Simulation summary

## HfVO4 in P-42_1m
MACE-MPA-0 (machine-learned potential) results
incompressibility: 205 GPa

## In2SeS in R3m, sheet, 3 layers
r2SCAN+D3(BJ) results
remark: doubtful
electron affinity χ: 4.6 eV

## Sb2S3 in P-3m1, sheet, 2 ML
PET-OMat-S+D3(BJ) (machine-learned potential) results
cleaving energy: 0.3 J m⁻²

## SnO2, phosphorus incorporated on the oxygen sublattice (P_O) in a sheet, x_P = 7.14%
PBEsol+D3(BJ) results
total spin magnetic moment of the cell: 1 μ_B
largest local magnetic moment (spin contribution): 0.596 μ_B

## SnGe2Se3(11-20) slab in P3m1, 8.0 Å thin film
HSE06 results
calculated band gap: 1.1 eV

## C15 CaPd2, nickel incorporated on the palladium sublattice (Ni_Pd), 1 out of 16
PBEsol results
density of states within about 0.4 eV of the Fermi energy: 0.541 states/eV per atom

## Na3LiO2 in Pn-3m
PBEsol+D3(BJ) results
electron effective mass m*: 0.38 mₑ

## SnGe4 in Cm, antimony incorporated on the tin sublattice (Sb_Sn) (site 1 of 2), 1 out of 6
PBE results
a: 7.336 Å
b-axis lattice constant: 4.218 Å
average distance from the dopant site to its 4 nearest neighbors: 2.687 Å
volume change per atom: 0.740 %

## CoNi(10-10) slab in R-3m, 4.2 Å thin film
PBEsol results
average nearest-neighbor distance ⟨d_NN⟩: 2.344 Å
film thickness (nucleus to nucleus): 3.207 Å
separation of the closest pair of atoms: 2.323 Å

## Y2Re4SiGeC2 in Amm2
PET-MAD-S 1.6 (machine-learned potential) results
ΔE_f: -0.5 eV/atom

## Mg4SO3 in Pm-3m
PBEsol results
⟨ε_∞⟩: 3.923
orientationally averaged refractive index in the long-wavelength limit: 1.981
n_e − n_o: 0.000

## BaCaAl4Ga4 in Cmmm
MACE-MPA-0 (machine-learned potential) results
modulus of rigidity (Hill average): 27.60 GPa
Young's modulus (Voigt–Reuss–Hill average): 69.70 GPa
highest phonon frequency at q = 0 for the cell used in the calculation: 239.6 cm^-1
enthalpy of mixing ΔH_mix from the Cmmm end members BaCaAl8 and BaCaGa8: -47.50 meV/atom

## Al5P3Sb2 in I-4m2, (100) surface, 6.1 Å film
HSE06+D3(BJ) results
calculated band gap: 0.0 eV

## fluorite CdF2(110) slab in Fm-3m, 9.4 Å thin film
LDA results
VBM depth below vacuum: 7.6 eV
lab value: CdF2 (Fm-3m): ionisation energy 11.7 eV (photoemission threshold, UPS)

## Nb2AsP in Cm
PET-MAD-S 1.6 (machine-learned potential) results
modulus of rigidity (Hill average): 94.93 GPa
Young's modulus (Voigt–Reuss–Hill average): 238.4 GPa
polycrystalline Poisson's ratio ν (Hill average): 0.256

## NaCl-type ScAs
PBEsol results
mean atomic volume: 20 Å^3/atom
lab value: volume 20.39 Å³/atom (diffraction)